Pb<sub>5</sub>CdS<sub>6</sub> [P-3m1, #164] by HSE06 → volume 25.4 Å³ per atom
VCr<sub>2</sub>Mn<sub>3</sub> [P4/mmm, #123] by r²SCAN (remark: doubtful: the cells may be in different spin or electronic states, so their differences needn't come from the stated change) → volume 11.1 Å³ per atom
ordered TaRhGa<sub>0.5</sub>Al<sub>0.5</sub> [Amm2, #38] by r2SCAN+SOC → volume 15.1 Å³ per atom
Zr<sub>3</sub>Sn [Pm-3m, #221] by GGA-PBEsol → volume 21.5 Å³ per atom [experimental value: Zr3Sn (Pm-3n): volume 22.31 Å³/atom (diffraction)]
Cs<sub>3</sub>SO<sub>4</sub>F [P-43m, #215] by GGA-PBEsol → volume 22.6 Å³ per atom
ScAgAl [P-62c, #190] by r²SCAN → volume 18.6 Å³ per atom
W<sub>2</sub>B<sub>3</sub> [Imm2, #44] by GGA-PBEsol → volume 9.6 Å³ per atom
SnZnS2 [Cm] by HSE06+D3 → volume 22.9 Å³ per atom
L12 TaRh<sub>3</sub> [Pm-3m, #221] by r²SCAN → volume 14.4 Å³ per atom [experimental value: volume 14.38 Å³/atom (diffraction)]
CsSe3 [P-1] by HSE06 → volume 38.0 Å³ per atom
orthorhombic perovskite NaOsO<sub>3</sub> by r²SCAN → volume 10.7 Å³ per atom
KNaPdS2 [Cmc21] by r²SCAN → volume 22.3 Å³ per atom
Ge<sub>2</sub>SbSe<sub>3</sub> [P2<sub>1</sub>/m, #11] by r2SCAN+rVV10 → volume 25.9 Å³ per atom
TiNb<sub>2</sub>Ge<sub>2</sub> [P4/mbm, #127] by PET-MAD-S 1.6 (machine-learned potential) → volume 16.4 Å³ per atom
Hf<sub>3</sub>Se [I-4, #82] by MACE-MPA-0 (machine-learned potential) → volume 20.2 Å³ per atom
ordered In<sub>0.25</sub>Ga<sub>0.5</sub>Al<sub>0.25</sub>P<sub>0.5</sub>As<sub>0.5</sub> [Fmm2, #42] by r2SCANh → volume 22.6 Å³ per atom
In2GaTe3 [C2/m] by PET-OMat-S (machine-learned potential) → volume 29.7 Å³ per atom
HfIn<sub>2</sub> [I4<sub>1</sub>/amd, #141] by GGA-PBEsol → volume 21.2 Å³ per atom
Rb<sub>3</sub>LiAg<sub>2</sub>BiSb [Pm, #6] by GGA-PBEsol → volume 34.4 Å³ per atom
Ag<sub>12</sub>In<sub>2</sub>Sn [I4/m, #87] by r²SCAN → volume 18.3 Å³ per atom
Ba<sub>2</sub>YO<sub>3</sub>F [P4/nmm, #129] by HSE06 → volume 18.6 Å³ per atom
Al4GaInSbAs5 [Cm] by GGA-PBEsol → volume 24.7 Å³ per atom
Ti9InGa2N3 [P-3m1] by r²SCAN → volume 14.1 Å³ per atom
TaRu<sub>6</sub>Ga<sub>5</sub> [Cmmm, #65] by GGA-PBEsol → volume 13.7 Å³ per atom